Calculated properties

At the HSE06 level, HgInAlTe4 (I-4) shows a net spin moment of 0.00 μB per atom.

At the PBE level, Fe3CoB4 (Pm) shows a volume per atom of 7.9 Å³/atom.

At the r2SCAN+rVV10 level, NbSCl (R3m) shows a volume per atom of 19.4 Å³/atom.

At the r2SCAN level, triclinic CuWO4 shows a volume per atom of 11.1 Å³/atom. Experiment gives CuWO4 (P-1) a volume of 11.02 Å³/atom (diffraction).